Simulation summary

GGA-PBEsol run on hcp Al (P63/mmc, #194), at a pressure of 5 GPa finished: volume = 15.4 Å³/atom; vs measured: Al (Fm-3m) at ambient pressure: volume 16.41 Å³/atom (diffraction)
PET-MAD-S 1.6 (machine-learned potential) run on TaAsP (P2/c, #13), under uniaxial strain of -0.8% in the [010] direction finished: volume = 16.9 Å³/atom